MgAg2SiS4 [#121]; r2SCAN+D3(BJ); lowest zone-centre optic mode frequency (negative when imaginary) 49.00 cm^-1; average ε∞ 5.314; long-wavelength index of refraction (isotropic average) 2.305; birefringence n∥ − n⊥ relative to the optic axis 0.147
SiO2 (silica) [#72]; DD-r2SCANH; calculated bandgap 10.41 eV; vs experimental value: SiO2 (phase not stated): band gap = 9.0 eV (300 K)
BaZn2SiSn [I4mm], on the lattice of BaZn2AlSn; GGA-PBEsol; ρ × λ parallel to the c axis 49.02 10⁻¹⁶ Ω m²
strontium calcium zinc phosphide Sr2CaZn2P4 [#12]; HSE; me* 0.46 m_0
ScMnPt2 intermetallic [#139]; HSE; lowest zone-centre optic mode frequency (negative when imaginary) 102.0 cm^-1
TaNiAl [Imma]; r2SCAN+rVV10; calculated bandgap 0.00 eV
LaHf2Ga2 intermetallic [#139]; rVV10; calculated bandgap 0.00 eV
CuSc3P2Te2 [P-4m2]; r²SCAN; volume per atom 26.2 Å^3/atom
CdGePSb [#24]; HSE; formation energy -0.04 eV per atom
TiPdGe [P-6m2]; GGA-PBEsol; volume per atom 15.0 Å^3/atom; vs experimental value: TiPdGe (P-62m): volume = 15.52 Å³/atom (293 K, diffraction)
Mg5SSe4 [#139], +1.5% biaxial strain in the (001) plane; r²SCAN; strain energy Es 3.796 meV per atom; mean in-plane stress σ∥ (positive = tensile) 1.959 GPa
CaLaYZn intermetallic [#139]; HSE; electronic density of states near the Fermi level (within about 0.2 eV) 0.611 states/eV per atom
RbMg2BO3Br2 [#155]; DFT-LDA; calculated lowest direct band-gap energy E_dir 4.239 eV
hafnium niobium tantalum germanide HfNb3Ta4Ge4 [#38]; rev-vdW-DF2; electronic density of states near the Fermi level (within about 0.4 eV) 0.518 states/eV per atom
hafnium zirconium molybdenum telluride HfZrMoTe6 [#156]; BEEF-vdW; electronic density of states near the Fermi level (within about 0.2 eV) 0.431 states/eV per atom
PbTa2O6 (lead metatantalate) [#123], +2.25% uniaxial strain along [001]; r²SCAN; strain averaged over the two transverse directions -0.572 %
As4Se3Te3 [#8], -3% biaxial strain in the (100) plane, other dimensions held; r2SCAN+D3(BJ); lowest zone-centre optic mode frequency (negative when imaginary) 38.56 cm^-1
Sn2HfSiO6 [#146]; DFT-LDA; calculated bandgap 2.08 eV
W3Ru intermetallic [#71]; SevenNet-l3i5 (machine-learned potential); volume per atom 15.8 Å^3/atom
CuPbBi intermetallic [#216]; PET-OMat-S (machine-learned potential) (remark: without LO-TO splitting); maximum zone-center phonon frequency (no LO-TO splitting) 99 cm^-1
Sr3Al2Se6 [I4/mmm]; r²SCAN; volume per atom 27.0 Å^3/atom
MgCuInSn intermetallic [#156]; GGA-PBEsol; lowest zone-centre optic mode frequency (negative when imaginary) 84.38 cm^-1; basal-plane resistivity due to electron-phonon scattering at 300 K 12.87 μΩ-cm; phonon-limited electrical resistivity ρc at 300 K 14.61 μΩ-cm; electron-phonon coupling constant λ 0.385; 300 K electron mean free path 12.21 nm
Pb6Se3TeS2 [#12]; HLE16; calculated bandgap 1.28 eV
Sn2GeSi7 [R3m]; vdW-DF2; calculated lowest direct band-gap energy E_dir 0.212 eV